- stillwellite-type lead borophosphate: HSE06 lattice constant a 6.942 Å, lattice constant c 6.885 Å, density 5.704 g/cm³, mean distance to the nearest neighbour 1.616 Å, shortest distance from O to its first shell of neighbours 1.440 Å, longest distance from O to its first shell of neighbours 1.577 Å [experimental value: a = 6.851, c = 6.821 Å (diffraction)]
- Cu₆MnMo in P6̄m2, hexagonal: PBEsol (remark: not the ground state) theoretical band gap 0.00 eV
- Ag₃Al₄Co₆Rh₃ in Cm, monoclinic: vdW-DF2 (remark: doubtful: it includes the strain energy of another functional's geometry) formation energy -0.05 eV/atom
- SiSe in P63mc: r²SCAN+rVV10 density 3.412 g/cm³, mean distance to the nearest neighbour 2.444 Å, lattice constant a 4.653 Å, lattice constant c 5.558 Å, shortest distance from Si to another atom 2.444 Å